* Rb₃ScP₂ (Ibam): r2SCAN V/N 34.9 Å³ per atom
* Cs₂PtHg (P3̄m1): PBE V/N 42.7 Å³ per atom
* Cs₂Au₂Se₃ (C2/c): PBE V/N 37.4 Å³ per atom [experimental value: volume = 33.66 Å³/atom (diffraction)]
* Yb₂Ta₂WGe₄ (P2₁/c): r2SCAN V/N 18.0 Å³ per atom
* RbMgP (P6₃/mmc): PBE V/N 30.5 Å³ per atom
* Cs₅Co₂O₆(O₂) (C2/m): r2SCAN+U V/N 23.1 Å³ per atom
* Al2SiCN2 (Cmc21): r2SCAN V/N 10.4 Å³ per atom
* PbHfF₆ (R3̄): PBE V/N 14.8 Å³ per atom
* CoCuAl₂ (Fm3̄m): r2SCAN V/N 12.2 Å³ per atom
* SrCdSbH (P4/nmm): r2SCAN V/N 23.3 Å³ per atom
* PH₂I₂ (C2): r2SCAN+D4 V/N 25.8 Å³ per atom
* CsNa(OH)₂·4H₂O (P4mm): r2SCAN+rVV10 V/N 9.2 Å³ per atom